LDA predicts that SbGaO2S [P4mm] has an E_f of -1.46 eV atom⁻¹.

GGA-PBEsol predicts that PNO [Cc, no. 9] (biaxially strained by -1.5% in the (001) plane) has a strain energy per atom of 1.663 meV atom⁻¹ and a mean in-plane stress σ_∥ (positive = tensile) of -1.092 GPa.

PET-OMAD-S (machine-learned potential) predicts that Ga7P3As4 [R3m] has an E_f of -0.34 eV atom⁻¹.

r²SCAN gives RbKSb₂F₈ [C2, no. 5] a m_e* of 1.43 m₀.

LDA predicts that AuCuZn4 [C2/m] has a D(E) averaged from about 0.2 eV below to about 0.2 eV above E_F of 0.236 states/eV per atom.

GGA-PBEsol gives InAl₃P₃N [P3m1, no. 156] a softest optical mode frequency at q = 0 (negative if unstable) of 56.32 cm⁻¹.

GGA-PBEsol predicts that Ni₂PtMn [P4/mmm, no. 123] (in the Ni₂PtPd lattice) has a net spin moment of 1.21 μB/atom.

Experiment gives InSb (F-43m) a volume of 33.98 Å³/atom (diffraction). r²SCAN gives zinc blende indium antimonide a cell volume per atom of 35.2 Å3/atom.

HSE06+D3 gives PbBrI [R-3m] (-2% biaxial strain in the (0001) plane) a softest optical mode frequency at q = 0 (negative if unstable) of 11.01 cm⁻¹.

EV93 gives Ca₄Pt₂FeNiN₂ [I4/mmm, no. 139] (biaxially strained by +0.8% in the (001) plane) a D(E) averaged from about 0.2 eV below to about 0.2 eV above E_F of 0.329 states/eV per atom, a spin polarization ratio near the Fermi energy of 18.00 % and a maximum local spin moment of 2.156 μ_B.

optPBE-vdW predicts that YTe2 [P4/nmm] (remark: doubtful) has a D(E) averaged from about 0.4 eV below to about 0.4 eV above E_F of 0.183 states/eV per atom.

GW (G₀W₀@HSE06) gives MgCrO4 [Cmcm] a calculated VBM–CBM gap of 5.17 eV.

HSE predicts that dititanium nitride [R3̄m, no. 166] (P = 8 GPa) has a calculated VBM–CBM gap of 0.00 eV.

DD-r2SCANH gives LaGeTaO₆ [P3̄1c, no. 163] a calculated smallest direct gap of 6.361 eV.

GGA-PBEsol gives In3As2 [P-3m1] a D(E) averaged from about 0.2 eV below to about 0.2 eV above E_F of 0.324 states/eV per atom.

GGA-PBEsol predicts that cubic CsYbCl₃ (remark: doubtful) has a cell volume per atom of 29.6 Å3/atom.

r²SCAN gives Y₃Zn₂CdIn₆ [C2/m, no. 12] ([010] axis strained uniaxially by +1%) a longest Y–neighbour distance in the first coordination sphere of 3.228 Å and a mean transverse normal strain of -0.213 %.

SG4 predicts that InGa5BAs7 [R3m] has an E_f of -0.10 eV atom⁻¹.

r2SCAN+SOC gives Ti₃HfC₂N₂ [Cmmm, no. 65] a D(E) averaged from about 0.2 eV below to about 0.2 eV above E_F of 0.316 states/eV per atom.

SG4 gives Y3Sc2InN6 [Cmmm] a cell volume per atom of 13.1 Å3/atom.

r2SCAN+D3(BJ)-ATM+SOC gives CaPd₇ [Fm3̄m, no. 225] a cell volume per atom of 15.6 Å3/atom.

r²SCAN predicts that MgCd₅HfO₈ [Immm, no. 71] (remark: doubtful) has a static k value of 17.2.

r²SCAN predicts that GaAl2N3 [P4/nmm] (at 20 GPa) has a relative volume change of -6.354 %.

HSE predicts that Al5PAs4 [I-4m2] has a calculated smallest direct gap of 2.266 eV.